Calculated properties

Within PET-OMat-S (machine-learned potential), Ba3SrNi2H8 in Amm2 is found to have a shear modulus (Hill average) of 14.33 GPa, a Young's modulus (Hill average) of 37.01 GPa, a highest zone-centre vibration of the computed cell of 1721 cm⁻¹, an energy of mixing from Sr2NiH4 and Ba2NiH4 in the I4/mmm structure of 6.776 meV/atom, a Poisson's ratio (Hill average) of 0.292 and a longitudinal speed of sound in a polycrystal of 3.330 km/s.

A (10-11) slab of Ir2 Ru1 Si2 in P-3m1 (slab thickness = 11.4 Å) was studied in WC, where its density of states within about 0.2 eV of the Fermi level equals 0.619 states/eV per atom.

Within HSE06 hybrid DFT, a neutral N vacancy (site 2 of 3) in Al4 In2 N3 P3 in P3m1 (cell size N_atoms = 48) is found to have a theoretical widest gap near the Fermi level of 0.349 eV, a theoretical gap between filled and empty levels of 0.000 eV and a largest spin moment on one atom of 0.087 μB.

Ag9 Au3 Mg2 Pd2 in Amm2 was studied in EAM (force field), where its transverse speed of sound in a polycrystal equals 1.631 km/s and its elastic Debye temperature equals 212.3 K.

Within HSE06 hybrid DFT, neutral interstitial Bi in Bi2 O6 Zn1 in P-31m (cell size N_atoms = 27) (remark: doubtful: the cells may differ in a second way, such as a distortion that only some of them made, so their differences needn't come from the stated change) is found to have a theoretical widest gap near the Fermi level of 0.520 eV and a theoretical gap between filled and empty levels of 0.000 eV. Experiment gives Bi2 O6 Zn1 (P42/mnm) a band gap of 1.8 eV (approximate, n-type conductor).

Ag2 Cu3 in P4_2/m was studied in DFT (PBEsol), where its density of states within about 0.4 eV of the Fermi level equals 0.285 states/eV per atom.

Within r2SCAN meta-GGA, B4 Mn3 in Immm is found to have a net moment of 1.00 μB/atom.

Within WC, the (100) surface of TaRhNiZn in I-4m2 (7.7 Å film) is found to have a work function of 4.20 eV.

Within HSEsol, the (010) surface of Y5ZrSb6 in C2/m (6.4 Å film) is found to have a theoretical band gap of 0.00 eV.

LaS2 in Pnma was studied in r2SCAN meta-GGA, where its volume equals 23.3 Å³/atom. Experimentally, it has a volume of 22.93 Å³/atom (diffraction).

Within mTASK, a free-standing 2D crystal of Bi3 S2 Sb3 Te7 in P1 (2L) (remark: doubtful) is found to have an electron affinity of 3.65 eV.

Within DFT (PBEsol), a (101) slab of Mo2 Ni1 in I4/mcm (slab thickness = 9.2 Å) is found to have a surface energy of 3.07 J/m2.